Computed values

According to HSE06, MgZnO2 (space group Pmc21) has a formation energy per atom of -2.1 eV per atom.

According to r2SCAN, Mg₂RhGe₂ (space group P4/mbm) has a formation energy per atom of -0.4 eV per atom.

According to r²SCAN, of the electrons alone, Ra₂SrCl₆ (space group Immm) has a n_max − n_min of 0.004 and an optical index n of 1.665.

At the r2SCAN level, KZnScTe₃ (space group Cmcm) shows a mass density of 4.69 g/cc, an energy above the convex hull of competing phases of 8 meV per atom and an E_coh of 3.37 eV per atom.

According to r2SCAN, CuScTe₂ (space group P3m1) has a largest squared coupling factor of the longitudinal thickness mode of 0.8 %, a maximum longitudinal piezoelectric strain coefficient of 5.5 pC/N, a maximum longitudinal piezoelectric stress coefficient of 0.39 C m⁻², a maximum effective transverse piezoelectric coefficient e31,f of 0.25 C m⁻², a maximum longitudinal piezoelectric voltage coefficient of 27.5 mV m/N and a maximum energy harvesting figure of merit e31,f²/ε of 0.3 GPa.

At the PBEsol level, LiSbS₂ (space group I4₁/amd) shows a calculated energy gap of 0.0 eV.

According to r²SCAN+rVV10, K2Ag3BH4 (space group P-3) has a V/N of 20 Å3/atom.

According to r2SCAN, RbSnF3 (space group R3m) has a calculated energy gap of 4.8 eV.

According to r²SCAN+rVV10, NbO₂(ClO₂) (space group C2) has a formation energy per atom of -1.5 eV per atom.

At the G₀W₀@r²SCAN (with r²SCAN's spin-orbit coupling added) level, Li₄CdP₂ (space group R3m) shows a calculated minimum direct band gap (G0W0+SOC) of 2.04 eV and a calculated minimum direct gap minus fundamental gap from G0W0 with spin-orbit coupling of 0.00 eV.

According to rev-vdW-DF2, H₂O (space group Cmc2₁) has a V/N of 10 Å3/atom. As measured, it has a volume of 10.72 Å³/atom (diffraction).

At the r2SCAN level, CaBrO₂(ClO₂) (space group C2) shows a magnetic moment of 0.0 μ_B/atom.

At the r2SCAN level, Rh2Si (space group Pnma) shows a spectral width of the hyperbolic region of 0.00 eV, a C* of 5, a L* value of 80, an a* of 0.00, a yellowness (b*) of 5 and a solar absorptivity of a planar surface of 39 %.

According to r²SCAN+rVV10, Ta₄VWRu₂ (space group I4/mmm) has a highest ν_NQR(⁵¹V) of 0.79 MHz.

At the r²SCAN, for the best-conducting or the mean polarisation level, WI₂F₆ (space group Fmmm) shows a photon energy at which the interband ε2 reaches 1 for the best-conducting or the mean polarization of 5.96 eV and a ħω_p of the lowest plasmon (most conductive polarisation or polarisation average) of 4.19 eV.

According to r2SCAN, KCrH₃ (space group Pm-3m) has a maximum atomic magnetic moment μ_max of 2.98 μ_B, a volume magnetization μ0M of 0.80 T, an abs((N_↑ − N_↓)/(N_↑ + N_↓)) at EF of 100 % and a min(E_non-FM) − EFM of 114 meV per magnetic atom.